Simulation summary

Calculations on D019 Ni3In with PBEsol yield a ρ of 9.66 g/cm3, an energy relative to competing phases of 18 meV/atom and a DOS at E_F of 1.15 per eV per atom.
Calculations on monoclinic LaSbOSe2 (space group P21/m, No. 11) with optB86b-vdW yield a calculated band gap of 0.11 eV. Experiment gives LaSbOSe2 (P4/nmm) a band gap of 1.0 eV (powder, diffuse reflectance).
With r2SCAN, we obtain for a rhombohedral Fe8Ga(2-1-13) slab (space group R-3, No. 148) an electron work function of 4.75 eV.
Calculations on rhombohedral CaNi4O8 (space group R-3m, No. 166) with r²SCAN+U yield a B_0 of 107 GPa.
Calculations on an interstitial B atom in monoclinic Zr2Ta2C3 (space group C2/m, No. 12) with r2SCAN yield an interstitial boron binding energy of 0.48 eV, a relaxation volume Ω_rel of an interstitial boron atom of 2.0 Å3 and a change in total cell magnetisation on addition of one boron atom of 0.00 Bohr magnetons.
Calculations on a rhombohedral Pt2CuSn4(01-15) slab (space group R-3m, No. 166) with r²SCAN+rVV10 (remark: perhaps lowered by a distortion) yield a surface energy of 0.49 J/m^2.
With r2SCAN, we obtain for cubic HoPt3 (space group Pm-3m, No. 221) (remark: 4f moments left out) a net magnetization of 0.00 μ_B/atom.
With r²SCAN+rVV10, we obtain for orthorhombic ZnInAsTe (space group Pmm2, No. 25) a calculated band gap of 0.82 eV.
With r2SCAN, we obtain for an orthorhombic NaHf3N4(100) slab (space group Cmmm, No. 65) a surface energy of 1.30 J/m^2.
With r2SCAN, we obtain for monoclinic Lu12MnTa3O28 (space group C2, No. 5) a cell volume per atom of 12.5 Å³/atom.
With r2SCAN, we obtain for a tetragonal TaRuPd2(111) slab (space group I4/mmm, No. 139) a surface energy of 2.30 J/m^2.
Calculations on monoclinic Zr3ZnGa3 (space group C2/m, No. 12) with r2SCAN yield a ρ of 7.10 g/cm3, an energy relative to competing phases of 12 meV/atom, a cohesive energy of 4.51 eV per atom and a DOS at E_F of 0.44 per eV per atom.